How well do first-principles methods describe C7H7NO6Sr (P-1)?

### Volume
| source | value | notes |
|---|---|---|
| experiment | 10.44 Å³/atom | 293 K, diffraction |
| r²SCAN+rVV10 | 10.05 Å³/atom | calculated |